{"compound": "IrO₂", "space_group": "Pa3̄", "method": "DFT (r2SCAN)", "ωp,min over all directions [eV]": 3.12, "largest principal plasma frequency [eV]": 3.12, "a-axis plasma frequency [eV]": 3.12, "b-axis plasma frequency [eV]": 3.12, "ωp (E ∥ c) [eV]": 3.12, "root-mean-square band velocity at EF [10⁵ m/s]": 2.77}
{"compound": "Ga₂GeTe (110) surface", "space_group": "I4̄2d", "method": "r²SCAN+rVV10", "semilocal EA [eV]": 4.03, "ionization energy (IE) calculated with a semilocal XC functional [eV]": 4.80}
{"compound": "Pd₃Bi", "space_group": "Pmma", "method": "r²SCAN+rVV10", "net magnetization [μ_B/atom]": 0.00}
{"compound": "Sr2Pt4As2P", "space_group": "I-4m2", "method": "DFT (r2SCAN)", "shear modulus μ [GPa]": 26, "Young's modulus (Y) [GPa]": 72}
{"compound": "Er2CoGe6", "space_group": "Cmce", "method": "r²SCAN+rVV10", "volume [Å³ per atom]": 18.3}
{"compound": "Ni₂Zn₃Ge", "space_group": "Fd3̄m", "method": "DFT (r2SCAN)", "formation energy [eV per atom]": -0.21}
{"compound": "Tm₂Rh₃Ge₅ (001) surface", "space_group": "C2/c", "method": "RPBE", "remark": "on (001), C next to Rh, O to Ge and Tm", "RPBE energy of CO₂ fragments coadsorbed on neighboring sites [eV]": -0.50}
{"compound": "Fe3NiN", "space_group": "Pm-3m", "system": "neutral N vacancy, N-rich", "method": "DFT (r2SCAN)", "E_f [eV]": 0.50}
{"compound": "Ga₄TeSe₃", "space_group": "P6₃mc", "method": "hybrid DFT (HSE06)", "calculated electronic band gap [eV]": 1.49}
{"compound": "Mg₇In₂ (113̄) surface", "space_group": "C2/m", "method": "RPBE", "remark": "on (11−3), O next to Mg, H to In", "DFT-RPBE H₂O dissociation barrier starting from the gas-phase molecule [eV]": 0.35, "RPBE energy barrier for H₂O dissociation from the molecularly adsorbed state [eV]": 0.65, "RPBE energy of the H₂O dissociation transition state relative to the gas-phase molecule and clean surface [eV]": 0.35}
{"compound": "beta-GaSe", "space_group": "P6₃/mmc", "method": "HSE06+D3", "calculated electronic band gap [eV]": 1.76, "expt.": "band gap 2.0 eV"}
{"compound": "YPaO₄", "space_group": "I4₁/amd", "method": "DFT (r2SCAN)", "formation energy [eV per atom]": -4.02}